HSE06 hybrid DFT gives Zn2SeS (P4/mmm) (3 + 3 superlattice) an atomic volume of 17.7 Å³/atom. GGA-PBEsol gives As4GeSnZn2 (Pc) (2/2 superlattice) (remark: doubtful: a label or description may not fit the structure that was computed) a calculated band gap Eg of 0.00 eV. HSE06+D3(BJ) gives a free-standing 2D crystal of HgSe2Sn (remark: doubtful) an E_vac − E_CBM of 4.25 eV. PET-OMat-S (machine-learned potential) predicts that Hf2Si4TaW4Zr (Aem2) (2/2 superlattice) has a formation enthalpy of -0.39 eV/atom. GGA-PBEsol predicts that Na2SSeSr (P-3m1) (4/4 superlattice) has a calculated band gap Eg of 2.36 eV. r2SCAN meta-GGA gives Mo2RhCo (P4/mmm) an atomic volume of 13.6 Å³/atom. GGA-PBEsol gives O2Zr (P4_2/nmc) an atomic volume of 11.1 Å³/atom. Measurements on it find a volume of 11.16 Å³/atom (diffraction). HSE06 hybrid DFT predicts that LaNbO4 (Cmc2_1) has a calculated band gap Eg of 4.51 eV. In experiments on LaNbO4 (monoclinic fergusonite, C2/c), the band gap is 4.35 eV (powder, UV-vis diffuse reflectance). r2SCAN meta-GGA predicts that AsGa2Sb (R-3m) has a calculated band gap Eg of 0.00 eV. As measured, GaAs0.5Sb0.5 (alloy, F-43m) has a band gap of 0.81 eV. PET-OMat-S (machine-learned potential) predicts that In3Ni4Sn3 (P2/m) (1/1 superlattice) has a polycrystalline shear modulus in the Voigt-Reuss-Hill approximation of 31.42 GPa, a Hill Young's modulus EH of 84.51 GPa, a Poisson's ratio (Voigt–Reuss–Hill average) of 0.345, a vL (polycrystal) of 3.973 km/s, a transverse wave speed cT in a polycrystalline solid of 1.932 km/s and a Debye temperature from elastic wave velocities of 244.6 K. r2SCAN meta-GGA predicts that BiGePSnZn (P1) has an atomic volume of 25.0 Å³/atom. GGA-PBEsol gives GaOTi2 (P6_3/mmc) a calculated band gap Eg of 0.00 eV.